Tl2Cu2ZrSe4 (space group C2/m), +1% biaxial strain in the (001) plane, other dimensions held by HSE06 hybrid DFT => calculated minimum direct band gap 1.012 eV
WC (space group P4/nmm), +1.5% biaxial strain in the (100) plane by PET-OMAD-S (machine-learned potential) => energy difference ΔE with respect to the unstrained lattice 8.265 meV per atom, average of the two in-plane principal stresses (tension taken as positive) 8.342 GPa
Sn2PN3 (space group P21) by DFT (PBEsol) => DOS within ~0.4 eV of E_F 0.194 states/eV per atom
TaS2 (space group R-3m), +2.25% shear strain between [11-20] and [0001] by rev-vdW-DF2 => DOS within ~0.2 eV of E_F 0.504 states/eV per atom, average electron speed at the Fermi level 5.196 10⁵ m/s, energy difference ΔE with respect to the unstrained lattice 0.275 meV per atom, σ_shear 0.188 GPa
Sc2Ga3 (space group Immm) by DFT (PBEsol) => V/N 18.5 Å³/atom
FeBi2 (space group I4/mcm), spins up-down-up-down by DFT (PBEsol) => net magnetic moment μ 0.00 μ_B/atom
WTiS2Se2 (space group P3m1) by r²SCAN+rVV10 => volumetric mass density 6.288 g/cm3, average nearest-neighbor distance ⟨d_NN⟩ 2.483 Å, unit-cell edge length a 3.369 Å, cell length c 12.19 Å, average nearest-neighbor distance at the 6-coordinate Ti site 2.415 Å
LiGaSe2 (space group P-4m2) by r²SCAN+D4 => electron effective mass 0.19 m_0
Li3CrO3H3 (space group R3) by DD-RSH-CAM => calculated energy band gap 4.07 eV
S (space group P-1), at 1.5 GPa by PBEsol+D3 (remark: doubtful) => electron effective mass 0.98 m_0
Pb2Te3 (space group C2/c) by GFN1-xTB (tight binding) (remark: doubtful: it relaxed to a cell whose proportions differ from the given one's by over 8%) => compression modulus 94 GPa
BiOF (space group R-3m), +1.5% shear strain between [1-100] and [0001] by r²SCAN+D4 (remark: doubtful) => orientationally averaged effective hole mass (harmonic average) 1.672 m_0
ZrFePt4 (space group F-43m) by LAK => net magnetic moment μ 0.51 μ_B/atom
CdSn2S3 (space group I4/mmm), I4/mmm order by TASK => DOS within ~0.4 eV of E_F 0.035 states/eV per atom
Ca2Cu3AlGe4 (space group P-4m2) by LAK (remark: doubtful: it includes the strain energy of another functional's geometry) => E_f -0.32 eV/atom
Co3Pd5 (space group P4/mmm), +3% biaxial strain in the (001) plane by HSE06 hybrid DFT => calculated energy band gap 0.00 eV
Hf2S2SeTe (space group Pm), Pm order with 60% unlike pairs by HSE06 hybrid DFT (remark: doubtful: a label or description may not fit the structure that was computed) => calculated energy band gap 0.55 eV
Cs2Rb2Au2PAs (space group Pm) by r2SCAN meta-GGA => electron effective mass 0.41 m_0
CdTe2O5 (space group C2/c) by SevenNet-l3i5+D3(BJ) (machine-learned potential) => V/N 16.0 Å³/atom
TaWMo4CuIr (space group Pmm2), +3% biaxial strain in the (010) plane, other dimensions held by HSE06 hybrid DFT => calculated energy band gap 0.00 eV
Sn7S5Se2 (space group C2/m) by MACE-MPA-0 (machine-learned potential) (remark: without LO-TO splitting) => highest-frequency Γ mode without LO–TO splitting 224 cm^-1
Li8Cu (space group I4/mmm), -1% biaxial strain in the (100) plane by PET-OMat-S (machine-learned potential) => V/N 17.3 Å³/atom
Mn3Fe3Pt2Ni2 (space group P4mm) by DFT (PBEsol) => unit-cell edge length a 2.718 Å, cell length c 16.55 Å, volumetric mass density 11.40 g/cm3, average nearest-neighbor distance ⟨d_NN⟩ 2.488 Å, minimum distance from Pt to its nearest neighbors 2.624 Å, longest Pt–X distance (X = first-shell neighbor) 2.718 Å
Sc2VPO8 (space group I-4m2) by AM05 => electron effective mass 1.47 m_0
Cd4MnS4Se (space group I-4), spins ferromagnetic by N12 => net magnetic moment μ 0.50 μ_B/atom
C32H16O6 (space group P21/c) by PET-OMAD-S+D3(BJ) (machine-learned potential) => V/N 9.9 Å³/atom [expt.: volume = 10.56 Å³/atom (diffraction)]
Cd2GaBiO6 (space group R3) by GW (G0W0 from r²SCAN) => calculated minimum direct band gap 1.290 eV
Sr2MgI6 (space group C2/m) by r²SCAN+D3(BJ) => orientationally averaged effective hole mass (harmonic average) 0.839 m_0, polycrystalline shear modulus in the Voigt-Reuss-Hill approximation 5.98 GPa, Young's modulus (Voigt–Reuss–Hill average) 15.44 GPa, Poisson's ratio (Hill) 0.291
Mn2MoN (space group R3m), +2% biaxial strain in the (11-20) plane, other dimensions held by DFT (PBEsol) => calculated energy band gap 0.00 eV
ordered Hf0.5Ti0.5O2 (space group P4/nmm), on the lattice of HfZrO4 by WC => calculated minimum direct band gap 1.175 eV
USn (space group Pm-3m) by WC => net magnetic moment μ 1.55 μ_B/atom
TaTiPt10 (space group C2/m) by DFT (PBEsol) => E_f -0.59 eV/atom